Simulation summary

With PET-OMat-S (machine-learned potential), we obtain for a neutral Al-on-Ga antisite in hexagonal Zr4GaAlC2 (P-6m2, No. 187) (32-atom supercell, referenced to the pure elements) a ΔE_f of 0.29 eV.
With r2SCAN, we obtain for trigonal BaSr2Ti3O9 (P-3m1, No. 164) an electron band mass of 0.62 m_e.
Calculations on orthorhombic W2Mo2Ge3Si5 (Amm2, No. 38) with PBEsol yield a density of states within about 0.4 eV of the Fermi energy of 0.170 states/eV per atom.
With PBEsol, we obtain for trigonal cesium hexafluorotitanate(IV) (P-3m1, No. 164) a maximum phonon frequency at Γ (simulation cell) of 577.3 1/cm.
With LDA, we obtain for the (11-20) surface of Si5CGe4 (R3m) (7.5 Å film) a WF of 4.82 eV.
With revPBE, we obtain for a (11-20)-oriented surface of rhombohedral potassium lutetium tetrafluoride (R-3m, No. 166) (7.8 Å slab) an electron affinity (EA) of 1.07 eV.
With HSE06@PBE, we obtain for a (0001)-oriented surface of lonsdaleite (carbon) (P63/mmc, No. 194) (12.5-Å-thick slab passivated with hydrogen) an electron affinity (EA) of 0.70 eV.
Calculations on neutral H in an interstitial position in trigonal YSc2N3 (P-3m1, No. 164) (36-atom supercell, referenced to the pure elements) with PBEsol yield a ΔE_f of 0.42 eV.
Calculations on monoclinic Si4Ge3C (Pm, No. 6) with PBE yield a theoretical density of 3.787 g cm⁻³, an average nearest-neighbor distance of 2.204 Å, a lattice parameter a of 6.484 Å, a unit cell dimension b of 3.735 Å, a unit cell dimension c of 6.565 Å and a cell angle beta (conventional cell) of 109.3 deg.
With PBEsol, we obtain for a (11-20)-oriented surface of rhombohedral In2PAs (R3m, No. 160) (4.2 Å slab) an electron affinity (EA) of 3.64 eV.
With PBE+D3(BJ), we obtain for skippenite (Bi2Se2Te) (R-3m) a calculated lowest direct band-gap energy E_dir of 0.524 eV. As measured, Bi2Se2Te (alloy, R-3m) has a band gap of 0.25 eV (ARPES at 10-80 K).
Calculations on a (100)-oriented surface of tetragonal NbTiO4 (I-4m2, No. 119) (3.9 Å slab) with PBEsol yield a WF of 3.97 eV.
With PBE+D3(BJ), we obtain for W substituting for Mo in TaMoSe4 (P-6m2) (under -0.75% of biaxial strain in the (0001) plane, 1 in 4) a lattice parameter a of 3.328 Å, a unit cell dimension c of 12.72 Å, a doped-site bond distance d_avg, averaged over the 6 nearest neighbours of 2.539 Å and a ΔV_atom/V_atom of 0.059 %.
Calculations on the (100) surface of TiVO4 (I-4m2) (5.7 Å film) with PBEsol yield a density of states within about 0.2 eV of the Fermi energy of 0.295 states/eV per atom, a degree of spin polarisation around E_F of 78.32 % and a highest spin magnetic moment among all atomic sites of 0.815 μ_B.
Calculations on rhombohedral Pb8SeS3Te4 (R-3m, No. 166) with PW91 yield an electron band mass of 0.13 m_e.
Calculations on an isolated sheet of 1T-stannic selenide (P-3m1, No. 164) (3-layer slab) with PBE+D3(BJ) yield an ionisation energy of 5.91 eV.
Calculations on wurtzite indium monoarsenide (P63mc, No. 186) with PBE (remark: doubtful: it includes the strain energy of another functional's geometry) yield a formation enthalpy of -0.23 eV per atom. Measurements on InAs (ZnS type, F-43m) find a formation enthalpy of -57.7 kJ/mol (298 K).
With PBEsol, we obtain for a substitutional Ag impurity at the Pd site in orthorhombic PdPtTe2 (Pmmm, No. 47) (doped with 12.5% silver) a lattice parameter a of 3.958 Å, a unit cell dimension b of 4.002 Å, a unit cell dimension c of 6.721 Å, a doped-site bond distance d_avg, averaged over the 4 nearest neighbours of 2.713 Å and a ΔV_atom/V_atom of 1.142 %.
With PBE, we obtain for monoclinic Ta4W2CN5 (Pm, No. 6) a density of states within about 0.4 eV of the Fermi energy of 0.270 states/eV per atom.
Calculations on As substituting for S in Zn3SSe2 (P3m1) (1 in 4) with HSE06 (remark: doubtful: the moment doesn't fit the electron count, so bands are partly filled on this k-mesh) yield a calculated max. energy gap near E_F of 2.196 eV, a calculated energy gap between occupied and unoccupied states of 0.000 eV, a net spin magnetization integrated over the cell of 0.501 μ_B and a highest spin magnetic moment among all atomic sites of 0.118 μ_B.
Calculations on a neutral Ga-site vacancy in trigonal GaBBi2 (P3m1, No. 156) (36 atoms/cell) with PBEsol yield a density of states within about 0.4 eV of the Fermi energy of 0.230 states/eV per atom.
Calculations on monoclinic InGa5P3Sb3 (Pm, No. 6) with PBEsol yield a mean bond length at the Sb site for 4-fold coordination of 2.631 Å.
Calculations on neutral Cu in an interstitial position in α-cesium hydrogen fluoride (I4/mcm, No. 140) (32-atom supercell, referenced to the pure elements) with MACE-MPA-0 (machine-learned potential) yield a ΔE_f of 2.64 eV.
Calculations on a neutral Se-on-Te antisite in rhombohedral In2TeSe (R3m, No. 160) (28-atom supercell, referenced to the pure elements) with PET-OMat-S+D3(BJ) (machine-learned potential) yield a ΔE_f of -0.47 eV.